Simulation summary

* rhombohedral Hf₂GaN in R3m, (11-20)-oriented surface, t_film = 6.3 Å: r²SCAN mean distance to the nearest neighbour 2.239 Å, distance between the film's outermost nuclei 4.805 Å, shortest distance between two atoms 2.056 Å
* SrInP in P4/nmm, (100) surface, 10.7 Å film: TM (remark: doubtful: it includes the strain energy of another functional's geometry) surface energy 0.8 J/m²
* orthorhombic Na₃Ca₂TaO₆ in Fddd, substitutional N impurity at the O site (N(O)) (site 1 of 2), 1/12 substitution: r²SCAN net spin moment of the cell 1 μB, largest spin moment on one atom 0.695 μB
* ZrAuAl2 in P4/mmm, Zn substituting for Al, 1 in 16: WC density of states within about 0.4 eV of the Fermi level 0.408 states/eV per atom
* orthorhombic Ca₃Pt₃NiPd₂Ge₆ in F222: HSE12 density of states within about 0.4 eV of the Fermi level 0.371 states/eV per atom
* cubic Gd₂Sn₂O₇ in Fd-3m: DSH theoretical widest gap near the Fermi level 5.463 eV, theoretical gap between filled and empty levels 5.463 eV, largest spin moment on one atom 6.980 μB [lab value: band gap = 4.9 eV (experimental value quoted from Pei et al.), ordered moment = 6 μB (pyrochlore, for Gd, 0.1 K, powder neutron diffraction)]
* cubic CaPtGe in P2₁3: rev-vdW-DF2 density of states within about 0.4 eV of the Fermi level 0.320 states/eV per atom
* orthorhombic MgCd₂O₃ in Cmc2₁, (100)-oriented surface, t_film = 10.5 Å: LDA (remark: doubtful: it includes the strain energy of another functional's geometry) surface energy 1.1 J/m²
* Zr2RuZn in P4/mmm, Pt substituting for Ru, 1 in 8: HSE density of states within about 0.4 eV of the Fermi level 0.399 states/eV per atom
* LaCo2Ga5 in Immm, (100) surface, 9.9 Å film: r²SCAN work function 4.3 eV
* cubic Cs₂SnHgBr₆ in Fm-3m, substitutional In impurity at the Sn site (In(Sn)), 1/4 substitution: SCAN+rVV10 theoretical gap between filled and empty levels 0.000 eV
* trigonal CoAuIn₃ in P3m1, (11-20)-oriented surface, t_film = 9.0 Å: HSE work function 4.4 eV
* MgScNi in P31m: r²SCAN lattice constant a 6.986 Å, lattice constant c 3.729 Å
* InAlGa3P3As2 in Cm: GFN1-xTB (tight binding) volume 23 Å³ per atom
* tetragonal Y₅NiAu₄ in P4/mmm, (110)-oriented surface, t_film = 9.9 Å: LDA density of states within about 0.2 eV of the Fermi level 0.843 states/eV per atom
* ZrB₂, (10-11)-oriented slab, ≈13 Å thick, Zr → Hf substitution at the outermost Zr sites: v2-sregTM density of states within about 0.2 eV of the Fermi level 0.203 states/eV per atom
* tetragonal SrCd₂Ge₂ in I4/mmm, (100)-oriented surface, t_film = 4.5 Å: r²SCAN mean distance to the nearest neighbour 2.753 Å, distance between the film's outermost nuclei 2.478 Å, shortest distance between two atoms 2.575 Å
* Sc5Sb4Se in Immm, (010) surface, 8.6 Å film: HSE (remark: doubtful: it includes the strain energy of another functional's geometry) surface energy 0.6 J/m²
* tetragonal CaZn₂Al₂ in P4/nmm, (110)-oriented surface, t_film = 6.2 Å: LDA (remark: doubtful: it includes the strain energy of another functional's geometry) surface energy 1.2 J/m²
* trigonal ScRu₃Sn₂ in P-3m1: MACE-MPA-0 (machine-learned potential) volume 17 Å³ per atom
* hexagonal Y₃NiCu₂Al₃ in P-62m: r²SCAN lattice constant a 6.972 Å, lattice constant c 4.012 Å, density 5.246 g/cm³, mean distance to the nearest neighbour 2.709 Å, shortest distance between two atoms 2.562 Å
* tetragonal RhPt₂Cu₅ in I4/mmm: r2SCAN+rVV10 formation energy -0.1 eV per atom
* TlSe-type InGaTe₂: HSE theoretical widest gap near the Fermi level 0.232 eV, theoretical gap between filled and empty levels 0.232 eV
* orthorhombic PbO₂ in Pnma: MS-B86bl (remark: doubtful: it includes the strain energy of another functional's geometry) formation energy -0.6 eV per atom [lab value: PbO2 (tetragonal, P42/mnm): formation enthalpy = -276.6 kJ/mol (293 K)]
* monoclinic SrBiBS₄ in C2/m: HSE12 theoretical band gap 2.8 eV
* monoclinic ThZrTiO₆ in Cm: r²SCAN formation energy -3.7 eV per atom
* Mg2Pt9Ga in P4/mmm, neutral Pt vacancy (site 3 of 4), 24-atom cell, from the pure elements: r²SCAN formation energy 1.9 eV
* Sr5Ga2Al3Sn in P-6m2, neutral Al vacancy, 33-atom cell, from the pure elements: r²SCAN formation energy 1.6 eV
* triclinic W₄Sn₂TeS₇Se₄ in P1, dopant pair: middle: optB88-vdW (remark: doubtful: it includes the strain energy of another functional's geometry) interaction energy of the pair (negative for attraction) 0.183 eV
* trigonal NaLiZnTe₂ in P3m1, substitutional Hg impurity at the Na site (Hg(Na)), 1/9 substitution: r²SCAN (remark: doubtful: the moment doesn't fit the electron count, so bands are partly filled on this k-mesh) net spin moment of the cell 0.500 μB, largest spin moment on one atom 0.159 μB
* anti-ThCr2Si2-type La₂BiO₂, substitutional Pd impurity at the Bi site (Pd(Bi)), 1/5 substitution: r2SCAN-L density of states within about 0.4 eV of the Fermi level 0.196 states/eV per atom
* layered perovskite Sr₂RuO₄, substitutional Fe impurity at the Ru site (Fe(Ru)), 1/5 substitution: HSE (remark: doubtful: the average over energy may be far from the value at the Fermi level itself, and can even change the other way) density of states within about 0.4 eV of the Fermi level 0.090 states/eV per atom